First-principles data

tetragonal LaRhNP (space group #129); PET-MAD-S 1.6 (machine-learned potential); volume 15.8 Å³/atom
orthorhombic Co-Cu-Pd compound CoCu5Pd3 (space group #44); EAM (force field); volume 12.9 Å³/atom
tetragonal Ba-Zn-Al-Sn compound Ba2Zn4AlSn3 (space group #115); DFT-HSE06; volume 24.9 Å³/atom
monoclinic calcium cobalt oxide (Ca2Co3O8) (space group #12); SevenNet-0 (machine-learned potential); volume 11.4 Å³/atom
Ba5Sr3Ca2Zn2 (space group Imm2); DFT-PBEsol; volume 44.4 Å³/atom
orthorhombic Ba-Sr-Ag compound BaSr2Ag12 (space group #69); DFT-PBEsol; volume 22.8 Å³/atom
monoclinic barium strontium magnesium oxide (Ba2SrMg3O6) (space group #5); DFT-HSE06; volume 16.3 Å³/atom
Ca2Ag4Sn3Ge (space group Amm2); PET-OMat-S (machine-learned potential); volume 24.2 Å³/atom
monoclinic AcLaTl2Te2Se2 (space group #10); SevenNet-l3i5 (machine-learned potential); volume 37.7 Å³/atom
rhombohedral Cu6Se3SCl4 (space group #146); DFT-r2SCAN; volume 21.7 Å³/atom
LaCN2F (space group P21/m); AM05; volume 13.2 Å³/atom
tetragonal Zn2PBr (space group #122); SevenNet-0 (machine-learned potential); volume 24.9 Å³/atom
tetragonal ordered KMgAs0.5Sb0.5 (space group #99); r2SCAN+SOC; volume 29.3 Å³/atom
Ag2AlGaSSe3 (space group P1); DFT-r2SCAN; volume 23.7 Å³/atom
Co2Ni2Cu3 (space group Cm); DFT-PBEsol; volume 10.8 Å³/atom
rhombohedral Sc-Mn-Al compound Sc2Mn3Al (space group #166); DFT-PBEsol; volume 14.2 Å³/atom
monoclinic Ba-Zn-Ag-Pb compound Ba2ZnAgPb2 (space group #12); SevenNet-l3i5 (machine-learned potential); volume 34.5 Å³/atom
tetragonal Hf-Mn-Al compound HfMn2Al4 (space group #139); MACE-MPA-0 (machine-learned potential); volume 15.0 Å³/atom
CuAlTe2 (space group I-42d); DFT (LDA); volume 26.3 Å³/atom
monoclinic AcLaTl2Te3Se (space group #6); DFT-HSE06; volume 38.3 Å³/atom
PtBiSe (space group P213); DFT-PBEsol; volume 22.3 Å³/atom
monoclinic barium tantalum oxide (BaTa2O6) (space group #12); DFT-HSE06; volume 15.7 Å³/atom
monoclinic Cs2OsO2F4 (space group #12); DFT-PBEsol; volume 18.6 Å³/atom
A15 Mo3Pt; DFT-PBEsol; volume 15.2 Å³/atom; vs expt.: volume 15.50 Å³/atom (diffraction)